With rev-vdW-DF2, we obtain for the zirconium tin selenide ZrSn$_2$Se$_6$ (C2/m) an enthalpy of formation of -0.64 eV atom⁻¹.

Calculations on BiSbSe$_3$ (R3m) with MACE-MPA-0+D3(BJ) (machine-learned potential) yield an enthalpy of formation of -0.38 eV atom⁻¹.

With MS2, we obtain for In4P3As (Pm) (remark: doubtful: it includes the strain energy of another functional's geometry) an enthalpy of formation of -0.23 eV atom⁻¹.

Calculations on In6AlP2As5 (Cm) with r2SCAN meta-GGA yield an enthalpy of formation of -0.42 eV atom⁻¹.

With r2SCAN meta-GGA, we obtain for NaBiO2 (C2/c) an enthalpy of formation of -1.48 eV atom⁻¹.

With DFT (PBE), we obtain for Ti3Co2Ge2Si (Cmcm) an enthalpy of formation of -0.59 eV atom⁻¹.

Calculations on B19 IrW with DFT-LDA (remark: doubtful: it includes the strain energy of another functional's geometry) yield an enthalpy of formation of -0.31 eV atom⁻¹.

With PBE+D3(BJ), we obtain for Ag$_3$SI (R3) an enthalpy of formation of -0.17 eV atom⁻¹.

With DFT (PBE), we obtain for the manganese cadmium tin oxide MnCdSn$_2$O$_6$ (R3) an enthalpy of formation of -1.47 eV atom⁻¹.

Calculations on RuZrHfPb$_3$O$_9$ (P3m1) with DFT (PBEsol) yield an enthalpy of formation of -2.09 eV atom⁻¹.

Calculations on SrInAl2As (P3m1) with r2SCAN meta-GGA yield an enthalpy of formation of -0.37 eV atom⁻¹.

Calculations on the copper indium tin oxide CuInSnO$_4$ (Pmc2$_1$) with DFT (PBE) (remark: doubtful: it includes the strain energy of another functional's geometry) yield an enthalpy of formation of -1.11 eV atom⁻¹.

With revTPSS, we obtain for Co$_6$HfGe$_4$Si$_2$ (P$\bar{6}$m2) (remark: doubtful: it includes the strain energy of another functional's geometry) an enthalpy of formation of -0.52 eV atom⁻¹.

With DFT (PBE), we obtain for a 2D slab of SnSSe an enthalpy of formation of -0.36 eV atom⁻¹.

Calculations on BaSrTi2O6 (P4/mmm) with LAK (remark: doubtful: it includes the strain energy of another functional's geometry) yield an enthalpy of formation of -3.48 eV atom⁻¹.

Calculations on GeHf$_5$N$_8$ (Pm) with PET-MAD-S 1.6 (machine-learned potential) yield an enthalpy of formation of -1.45 eV atom⁻¹.

Calculations on the strontium zirconium titanium oxide Sr$_2$ZrTiO$_6$ (Amm2) with r2SCAN meta-GGA yield an enthalpy of formation of -3.49 eV atom⁻¹.

Calculations on the hafnium niobium aluminum carbide Hf$_3$Nb$_3$Al$_2$C$_4$ (P3m1) with DFT (PBEsol) yield an enthalpy of formation of -0.73 eV atom⁻¹.

Calculations on WSTe (P$\bar{6}$m2) with PBE+D3(BJ) yield an enthalpy of formation of -0.45 eV atom⁻¹.

With MS2, we obtain for the titanium molybdenum nitride TiMoN$_2$ (P$\bar{6}$) (remark: doubtful: it includes the strain energy of another functional's geometry) an enthalpy of formation of -0.96 eV atom⁻¹.

With DFT (PBE), we obtain for the chromium indium germanide Cr$_5$In$_3$Ge (P$\bar{3}$c1) an enthalpy of formation of 0.41 eV atom⁻¹.

Calculations on W2Re2Se7Te (Pm) with r²SCAN+D3(BJ) yield an enthalpy of formation of -0.32 eV atom⁻¹.

With DFT (PBEsol), we obtain for Pt3NiSi4 (Pm) an enthalpy of formation of -0.70 eV atom⁻¹.

With PET-OMat-S (machine-learned potential), we obtain for the hafnium zirconium nitride Hf$_3$ZrN$_4$ (Imm2) an enthalpy of formation of -1.77 eV atom⁻¹.

Calculations on VTa3Si4 (Pmm2) with PET-OMAD-S (machine-learned potential) yield an enthalpy of formation of -0.35 eV atom⁻¹.

Experimentally, GeTe (R3m) has a formation enthalpy of -33.5 kJ/mol. With PET-OMat-S (machine-learned potential), we obtain for GeTe (P6$_3$mc) (remark: doubtful: it includes the strain energy of another functional's geometry) an enthalpy of formation of 0.02 eV atom⁻¹.

With DFT-LDA, we obtain for the vanadium platinum telluride VPtTe$_4$ (P2/m) (remark: doubtful: it includes the strain energy of another functional's geometry) an enthalpy of formation of -0.26 eV atom⁻¹.

With PET-OMAD-S (machine-learned potential), we obtain for the silver indium germanide AgIn$_2$Ge$_2$ (I4$_1$/amd) an enthalpy of formation of 0.16 eV atom⁻¹.

Calculations on Mg2Mn2AsP (Pnma) with DFT (PBE) yield an enthalpy of formation of -0.41 eV atom⁻¹.

With revPBE, we obtain for LuGaSn intermetallic (Imma) an enthalpy of formation of -0.28 eV atom⁻¹.

In experiments on Li3Bi (Fm-3m), the formation enthalpy is -230 kJ/mol, or -0.6 eV/atom (298 K, thermochemical tables). With DFT (PBEsol), we obtain for Li$_3$Bi intermetallic (P6$_3$/mmc) an enthalpy of formation of -0.48 eV atom⁻¹.

Calculations on LaRhGa$_3$ intermetallic (I4mm) with rev-vdW-DF2 yield an enthalpy of formation of -0.70 eV atom⁻¹.